| Formula | Symmetry | Case | Theory | Calculated band gap [eV] | experiment |
|---|---|---|---|---|---|
| InN(10-10) slab | - | 6.2 Å thick | PW91 | 0.60 | bulk InN (P63mc): band gap 0.7 eV (300 K, direct) |
| MgSiN2 | P3m1 | (11-20) surface, 6.2 Å film | HSE06@PBE | 3.13 | bulk MgSiN2 (wurtzite-type superstructure, orthorhombic, Pna21): band gap 5.6 eV (powder, X-ray absorption and emission spectroscopy) |
| WReS<sub>2</sub>TeSe | Pm | - | PBE+D3(BJ) | 0.00 | - |
| MoW<sub>2</sub>O<sub>9</sub> | P-3m1 | - | GGA-PBEsol | 0.32 | - |
| ScTaPb<sub>4</sub> | F222 | - | PW91 | 0.00 | - |
| TiSTe | P3m1 | - | DFT-LDA | 0.00 | - |
| Li<sub>4</sub>Zn<sub>4</sub>SbP<sub>3</sub> | P-43m | - | HSE06@PBE | 1.07 | - |
| TaMo | Cmmm | (010) surface, 6.9 Å film | GGA-PBEsol | 0.00 | - |